Formula & Space group & Case & Method & Calculated electronic band gap [eV] & measured \\
\hline
AgMgHBr2 & P2/m, monoclinic & - & PBEsol0 & 4.15 & - \\
GeTe & Cmcm & - & HSE06@PBE & 0.56 & GeTe (amorphous): optical gap 0.5 eV (300 K, photon energy where absorption coefficient is 100 cm-1, optical absorption) \\
MgZnO2 & P3m1, trigonal & biaxially strained by +3.6% in the (0001) plane, cell otherwise fixed & LDA (VWN) & 1.51 & MgZnO2 (alloy, P63mc): band gap 4.5 eV (film) \\
3R-MoSSe & R3m, rhombohedral & +2% [11-20] uniaxial strain & vdW-DF2 & 0.56 & MoSSe (P3m1): band gap 1.96 eV (film, 1 layer, 13 K, scanning tunnelling spectroscopy) \\
ScCu4Al8 & I4/mmm, tetragonal & - & r2SCAN meta-GGA & 0.00 & - \\
Cd2SSe & P-4m2, tetragonal & P-4m2 chemical order, 33% hetero-pairs & HSE06 hybrid DFT & 1.74 & - \\
aluminum antimonide & - & - & PBE+D3 & 1.25 & band gap 1.62 eV (zincblende) \\
KLaZr2O6 & P4/mmm, tetragonal & at p = 2.5 GPa & PBE0@PBE & 5.64 & - \\